Computed values

r²SCAN run on Heusler Co₂SiTi finished: maximum local moment m_max = 1.17 μB, magnetization = 0.50 T, unsigned degree of spin polarisation at EF = 100 %, energy of the lowest non-ferromagnetic order relative to the ferromagnetic state = 145 meV per magnetic atom; vs experimental value: saturation moment per atom = 0.49 μB (L2_1 Heusler, 5 K, SQUID magnetometry)
r²SCAN run on TiW in Cmmm (remark: the magnetic order is undecided) finished: maximum local moment m_max = 0.10 μB, magnetization = 0.05 T, unsigned degree of spin polarisation at EF = 3 %, energy of the lowest non-ferromagnetic order relative to the ferromagnetic state = 0.0 meV per magnetic atom